Calculated properties

## ScGa3O6 (space group R3)
WC results
volume: 10.4 Å³/atom

## BaSrO2 (space group R-3m), (11-20) surface, 5.7 Å film
r²SCAN results
electron affinity: 1.29 eV

## In6AlGaAs4Sb4 (space group Pm)
PBE results
mean distance from Ga to its 4 nearest neighbours: 2.659 Å
mean distance from Al to its 4 nearest neighbours: 2.655 Å

## ordered Sn1.5Ge0.5C (space group P3m1), N dopant on a C site (site 2 of 2), N doping level: 12.5%
PBEsol results
lattice constant a: 3.771 Å
lattice constant c: 9.592 Å
mean distance from the doped site to its 4 nearest neighbours: 2.265 Å
change in volume per atom: 0.885 %

## BaPbZr2O6 (space group Pmm2), neutral missing O atom (2-fold site), relative to the pure elements, supercell of 30 atoms
SevenNet-0 (machine-learned potential) results
formation energy: 5.15 eV

## In6N5P (space group P3m1), neutral N vacancy (site 4 of 5), 36-atom cell, from the pure elements
r²SCAN results
formation energy: 1.93 eV

## Ge2SiN4 (space group Cc), neutral Li interstitial, 28-atom cell, from the pure elements
revPBE+D3 results
remark: doubtful: it includes the strain energy of another functional's geometry
formation energy: 3.02 eV

## fluorite-type PtSn2 (space group Fm-3m), (111) surface, 7.6 Å film
PET-OMAD-S (machine-learned potential) results
surface energy: 0.62 J/m2

## CoCu(001) surface (space group Pmmn), 5.0 Å thick film
PBEsol results
work function: 4.44 eV

## HfZrVTe6 (space group Cm), 2D slab, 2 layers thick
r²SCAN results
density of states within about 0.2 eV of the Fermi level: 0.358 states/eV per atom
spin polarisation near the Fermi level: 48.59 %
largest spin moment on one atom: 1.817 μB

## InGaAsN (space group I212121)
PET-OMAD-S (machine-learned potential) results
volume: 18.4 Å³/atom

## ScGe2SbTe5 (space group P3m1), Al substituting for Ge (site 1 of 2), 1 in 8
LDA results
remark: doubtful
net spin moment of the cell: 0.486 μB
largest spin moment on one atom: 0.121 μB

## Ga2AlPAs2 (space group P3m1)
HSE06@PBE results
computed smallest direct gap: 1.904 eV

## Hf3ZrC2Si2 (space group Pm)
PBE results
remark: doubtful: it includes the strain energy of another functional's geometry
formation energy: -0.42 eV/atom

## chalcopyrite MgSnAs2 (space group I-42d)
r²SCAN results
computed widest gap near the Fermi level: 0.985 eV
computed gap between filled and empty levels: 0.985 eV

## γ-cuprous bromide
LDA results
bulk modulus: 61 GPa
experimental value: bulk modulus 36.6 GPa (powder, high-pressure neutron diffraction)